* ordered In0.5Sc0.5N in P3m1: HSE12s (remark: doubtful: it includes the strain energy of another functional's geometry) relative energy taking the P-3m1 atomic ordering with 50% unlike-species pairs as zero 2.387 meV/atom
* Ga2Al2N3As in P3m1, uniaxial strain ε = -3.6% along [0001]: DFT-r2SCAN a-axis length 3.364 Å, unit-cell edge length c 10.77 Å, density 4.883 g/cm³, average distance from each atom to its closest neighbor 1.950 Å, minimum first-shell coordination distance d_min of As 2.270 Å, largest As–ligand distance in the first coordination shell 2.388 Å
* AlBP2 in R3m: PET-MAD-S 1.6 (machine-learned potential) volume per atom 15.9 Å3/atom
* SnZnSe3 in R-3: MACE-MPA-0 (machine-learned potential) (remark: without LO-TO splitting) highest optical phonon frequency at Γ 213 cm⁻¹
* AuCu3-type Al3Pu: DFT-HSE06 density of states N(E) averaged over approximately EF ± 0.4 eV 0.543 states/eV per atom, largest local spin magnetic moment μ_spin 5.119 Bohr magnetons
* Au6LuY in Pmm2, uniaxial strain ε = -0.75% along [001]: DFT-PBEsol density of states N(E) averaged over approximately EF ± 0.2 eV 0.328 states/eV per atom, E_strain 0.360 meV/atom, uniaxial stress (tension positive) -0.896 GPa
* RbPtO6I in P-31c: DFT (LDA) (remark: doubtful: it includes the strain energy of another functional's geometry) ΔE relative to the P312 configuration -0.030 meV/atom
* HgAg2SiSe4 in I-42m: vdW-DF-cx volume per atom 25.5 Å3/atom
* CuSc2O4 in I4/mmm: DFT-PBEsol density 4.939 g/cm³, average distance from each atom to its closest neighbor 1.994 Å, a-axis length 3.684 Å, unit-cell edge length c 10.77 Å, mean distance between the scandium site and the 4 closest atoms 2.108 Å
* Sn2HfSSe5 in P3m1, uniaxial strain ε = +1.5% along [1-100]: HSE06+D3 (remark: doubtful: two programs disagree under rev-vdW-DF2) hole conductivity effective mass (directional harmonic mean) 0.512 m₀
* molybdenum(IV) bromide in C2/m, uniaxial strain ε = -0.8% along [001]: DFT-HSE06 largest local spin magnetic moment μ_spin 0.959 Bohr magnetons
* K2SnSeTe in P21/m: r2SCAN50 (remark: doubtful) onset of the high-absorption region (α ≥ 10/μm) 3.420 eV, reflectance (589 nm) 15.91 %
* Al2CuCo in Cmme: N12 volume per atom 12.1 Å3/atom
* cubic Mn7SrO12, biaxially strained by -2% in the (001) plane: DFT-PBEsol degree of spin polarisation around EF -10.19 %, largest local spin magnetic moment μ_spin 3.744 Bohr magnetons, E_strain 8.825 meV/atom, average of the two in-plane principal stresses (tension taken as positive) -6.787 GPa
* TaTi2Se6 in C2/m, on the lattice of TaSn2Se6: HSE06+D3(BJ) calculated band gap Eg 0.00 eV
* LaSH in P-6m2: DFT-r2SCAN electron effective mass 0.41 m₀
* wadsleyite (dimagnesium silicate) in Imma, biaxially strained by +2.4% in the (001) plane: DFT-PBEsol volume per atom 10.0 Å3/atom [observed: unstrained Mg2SiO4 (Imma): volume = 9.61 Å³/atom (diffraction)]
* Ag2Au4Y in I4/mmm: DFT-r2SCAN volume per atom 19.4 Å3/atom
* NiCu3Se2S2 in Cmm2: DFT-r2SCAN volume per atom 19.4 Å3/atom
* AlZnLa in P63mc, +1.12% [11-20]/[1-100] shear strain: DFT-HSE06 (remark: doubtful: the average over energy may be far from the value at the Fermi level itself, and can even change the other way) density of states N(E) averaged over approximately EF ± 0.2 eV 0.110 states/eV per atom
* C22H12S4 in P-1, at a pressure of 3 GPa: HSE06+D3 electron effective mass 2.70 m₀
* FeTiSi in P63/mmc, same cell size and shape as TiFeGe: DFT-PBEsol (remark: doubtful) magnetic moment 0.00 μ_B/atom
* Cd5MgSeTe5 in P3m1: SCAN0 calculated Eg (direct) 2.389 eV
* Ga2PbSe2Te2 in Cccm: DFT-PBEsol (remark: without LO-TO splitting) highest optical phonon frequency at Γ 257 cm⁻¹